Volume: theory against experiment

Pr5Si4 (P41212): calculated: GGA-PBEsol 25.91 Å³/atom; r²SCAN 27.09 Å³/atom | experiment: 25.97 Å³/atom (diffraction)
Co2N (Pnnm): calculated: LDA 8.612 Å³/atom; HSE 8.69 Å³/atom; GGA-PBEsol 8.811 Å³/atom | experiment: 9.52 Å³/atom (diffraction)
Cs4SiTe4 (P-43n): calculated: SCAN 48.86 Å³/atom; r²SCAN 49.32 Å³/atom; r2SCAN+rVV10 47.5 Å³/atom | experiment: 47.64 Å³/atom (293 K, diffraction)
CuCrSe2 (R3m): calculated: GGA-PBE 19.36 Å³/atom; r²SCAN 19.09 Å³/atom; HSE 19.3 Å³/atom | experiment: 18.89 Å³/atom (diffraction)
TaPd2 (Immm): calculated: r²SCAN 15.54 Å³/atom; GGA-PBE 15.89 Å³/atom; HSE 15.51 Å³/atom | experiment: 15.36 Å³/atom (diffraction)
Pb2VO(PO4)2 (P21/c): calculated: r2SCAN+U 13.78 Å³/atom | experiment: 13.64 Å³/atom (293 K, diffraction)
Ag2NiO2 (R-3m): calculated: GGA-PBEsol 11.72 Å³/atom; GGA-PBE 12.38 Å³/atom; r²SCAN 11.85 Å³/atom | experiment: 11.82 Å³/atom (diffraction); 11.82 Å³/atom (diffraction)
EuCuSeF (P4/nmm): calculated: SevenNet-0 (machine-learned potential) 18.09 Å³/atom; r²SCAN 17.71 Å³/atom; GGA-PBEsol 16.9 Å³/atom | experiment: 18.14 Å³/atom (diffraction)
Ca4PrO(BO3)3 (Cm): calculated: GGA-PBE 13.15 Å³/atom; r²SCAN 12.83 Å³/atom; PBE0 12.87 Å³/atom | experiment: 13.05 Å³/atom (296 K, diffraction)
AgIn2 (I4/mcm): calculated: rev-vdW-DF2 25.18 Å³/atom; GGA-PBE 25.02 Å³/atom; PET-OMat-S (machine-learned potential) 25.39 Å³/atom | experiment: 22.17 Å³/atom (diffraction)
β′-LiZr2(PO4)3: calculated: r²SCAN 13.71 Å³/atom; r2SCAN+rVV10 13.53 Å³/atom | experiment: 13.55 Å³/atom (diffraction)
Sr2Co2O5 (Ima2): calculated: PBE0 13.32 Å³/atom; HSE 13.33 Å³/atom; GGA-PBE 13.32 Å³/atom | experiment: 13.36 Å³/atom (diffraction)